Benchmark for rokühnite (FeCl2·2H2O)

Volume
- experiment: 12.06 Å³/atom (diffraction)
- experiment: 12.57 Å³/atom (diffraction)
- calculated, r2SCAN: 12.26 Å³/atom
- calculated, vdW-DF-cx: 11.45 Å³/atom
- calculated, PBEsol: 11.77 Å³/atom
- calculated, r²SCAN+rVV10: 11.94 Å³/atom
- calculated, SevenNet-l3i5 (machine-learned potential): 13.26 Å³/atom
- calculated, PBE: 13.11 Å³/atom
- calculated, AM05: 12.06 Å³/atom
- calculated, r²SCAN+U+rVV10: 12.1 Å³/atom

Density
- experiment: 2.39 g/cm³ (monoclinic, 298 K)
- calculated, r²SCAN+rVV10: 2.51 g/cm³
- calculated, PBE: 2.291 g/cm³
- calculated, r²SCAN+U+rVV10: 2.48 g/cm³
- calculated, PBEsol: 2.527 g/cm³
- calculated, r2SCAN: 2.449 g/cm³

Net moment
- experiment: 0.4722 μB (saturation moment per atom, in a saturating field, 4 K, static-field magnetization)
- calculated, PBE: 0.444 μB/atom
- calculated, PBE+U: 0.444 μB/atom
- calculated, HSE03: 0.444 μB/atom
- calculated, vdW-DF-cx: 0.444 μB/atom
- calculated, AM05: 0.444 μB/atom
- calculated, r2SCAN: 0.444 μB/atom
- calculated, PBEsol: 0.444 μB/atom
- calculated, B3LYP: 0.444 μB/atom
- calculated, r²SCAN+rVV10: 0 μB/atom
- calculated, r²SCAN+U+rVV10: 0 μB/atom
- calculated, PBEsol+U: 0.444 μB/atom
- calculated, HSEsol: 0.444 μB/atom
- calculated, HSE06: 0.444 μB/atom
- calculated, revTPSS: 0.444 μB/atom